Task: estimate the DFT-PBE result for tetragonal CsTlIBr (P4/mmm, No. 123).
Answer: bulk modulus B 11 GPa

Task: estimate the DFT-PBE result for tetragonal Hg<sub>2</sub>SSe (P-4m2, No. 115).
Answer: bulk modulus B 46 GPa

Q: What does GFN1-xTB (tight binding) give for rhombohedral InAl<sub>4</sub>P<sub>5</sub> (R3m, No. 160)?
A: The bulk modulus B is 69 GPa.

Experiment gives PbGeO3 (Pm-3m) a bulk modulus of 196 GPa (powder, Birch-Murnaghan fit to diamond-anvil-cell P-V data).
Q: What does DFT (LDA) give for PbGeO3 (Pm-3m)?
A: The bulk modulus B is 198 GPa.

Q: What does MACE-MPA-0+D3(BJ) (machine-learned potential) give for Sr6PbSnO2 (P4/mmm)?
A: The bulk modulus B is 49 GPa.

Task: estimate the DFT-PBEsol result for KClF4 (I4/mcm).
Answer: bulk modulus B 21 GPa

In the lab, Mg2Sn (Fm-3m) shows a bulk modulus of 41 GPa.
Task: estimate the DFT-PBEsol result for antifluorite Mg<sub>2</sub>Sn.
Answer: bulk modulus B 44 GPa

Q: What does DFT-PBE give for orthorhombic W<sub>2</sub>MoO<sub>9</sub> (Cmmm, No. 65)?
A: The bulk modulus B is 171 GPa.

Task: estimate the SevenNet-l3i5 (machine-learned potential) result for trigonal Cu<sub>2</sub>AlGaO<sub>4</sub> (P-31m, No. 162).
Answer: bulk modulus B 158 GPa

Task: estimate the DFT-PBEsol result for trigonal Al<sub>2</sub>AsSb (P3m1, No. 156).
Answer: bulk modulus B 61 GPa

Task: estimate the PET-MAD-S 1.6 (machine-learned potential) result for rhombohedral AgCu<sub>2</sub>Al (R-3m, No. 166).
Answer: bulk modulus B 123 GPa

Q: What does GFN1-xTB (tight binding) give for trigonal NbMo<sub>3</sub>S<sub>7</sub>Se (P3m1, No. 156) (remark: doubtful: it relaxed to a cell whose proportions differ from the given one's by over 8%)?
A: The bulk modulus B is 53 GPa.

Q: What does revPBE give for tetragonal RhAl<sub>2</sub> (P4/mmm, No. 123)?
A: The bulk modulus B is 122 GPa.

Q: What does MACE-MPA-0 (machine-learned potential) give for RbLiNb2O6 (R3)?
A: The bulk modulus B is 43 GPa.

In the lab, PbTe (Fm-3m) shows a bulk modulus of 41.1 GPa (NaCl type, single crystal, 298 K, ultrasonic).
Q: What does PET-OMat-S (machine-learned potential) give for B1 PbTe?
A: The bulk modulus B is 37 GPa.

Task: estimate the MACE-MPA-0 (machine-learned potential) result for monoclinic ZrMoSi<sub>4</sub> (P2, No. 3).
Answer: bulk modulus B 193 GPa